r²SCAN+SOC gives intermetallic MgAuZn$_{2}$ (#119) (remark: doubtful: it includes the strain energy of another functional's geometry) a formation energy of -0.26 eV atom⁻¹.
LDA (VWN) predicts that a (001) film of DyTiGe (about 8 Å thick, with Sc for the outermost Dy) has a theoretical band gap of 0.00 eV.
mBEEF predicts that Ta$_{2}$CN(110) (#36) (12.4-Å-thick slab) (remark: doubtful: it includes the strain energy of another functional's geometry) has a surface energy σ of 2.64 J/m².
optB88-vdW gives the (11-20) surface of BaSrCuGe (R3m) (4.3 Å film) an electronic density of states near the Fermi level (within about 0.2 eV) of 0.703 states/eV per atom.
r2SCAN gives a (10$\bar{1}$1) surface slab of intermetallic Ba$_{2}$Sr$_{7}$ (parent-cubic {811} orientation, with a thickness of about 10 Å) a theoretical band gap of 0.00 eV.
HISS gives Ge$_{2}$C(110) (#141) (3.7-Å-thick slab) (remark: doubtful: it includes the strain energy of another functional's geometry) a surface energy σ of 1.85 J/m².
r2SCAN predicts that intermetallic Ru$_{8}$PtRh$_{3}$ (#5) (two solute atoms far from each other) has a lattice parameter along the a axis of 10.16 Å, a lattice constant b of 9.399 Å, a c lattice constant of 6.915 Å and a d$_{min}$(Pt–Pt) of 4.292 Å.
GW (G0W0 from r²SCAN) predicts that the point defect Co$_\text{Bi}$ in rhombohedral Bi$_{2}$Se$_{3}$ (substituted fraction x = 1/14) has a theoretical width of the largest electronic gap close to E$_{F}$ of 0.702 eV and a theoretical energy separation between the highest filled and lowest empty states of 0.702 eV. Experiment gives undoped Bi2Se3 (tetradymite, R-3m) a band gap of 0.27 eV (298 K).
r2SCAN predicts that a neutral Pd vacancy (next to 12 Pd) in Pd4Ag (R-3m) (35-atom cell) has an average outward displacement of the defect's nearest neighbors of -0.047 Å and a maximum change in position of a host atom of 0.065 Å.
r2SCAN predicts that intermetallic RuIr$_{3}$(10$\bar{1}$0) (#166) (7.8-Å-thick slab) has a surface energy σ of 3.01 J/m².
HSE06 gives a (100) surface slab of intermetallic SrScSn (~7 Å thick, indexed on the ordered crystal's axes, outermost Sc replaced by Zr) an electronic density of states near the Fermi level (within about 0.2 eV) of 0.874 states/eV per atom.
r2SCAN gives the (110) surface of Au3Cu2 (I4/mmm) (6.0 Å film) an average distance from each atom to its closest neighbor of 2.646 Å, a distance between the top and bottom atomic planes of the slab of 4.070 Å and a smallest interatomic separation of 2.618 Å.
r2SCAN predicts that Pb substituting for Ta in TaNbRu4Co2 (Pmm2) (1 in 4) has a lattice parameter along the a axis of 3.801 Å, a lattice constant b of 3.831 Å, a c lattice constant of 7.577 Å, an average distance from the dopant site to its 12 nearest neighbors of 2.766 Å and a relative change in volume per atom of 1.186 %.
vdW-DF gives the zinc gallium selenide ZnGa$_{2}$Se$_{4}$ (#227) a volume of 24.9 Å^3/atom.
LDA predicts that CoPt (I41/amd) (remark: doubtful: it includes the strain energy of another functional's geometry) has a formation energy of -0.02 eV atom⁻¹. Measurements on CoPt (P4/mmm) find a formation enthalpy of -25 kJ/mol (thermochemical compilation).
r2SCAN predicts that the titanium cobalt nickel silicide Ti$_{2}$CoNi$_{2}$Si$_{4}$ (#156) has a volume of 13.7 Å^3/atom.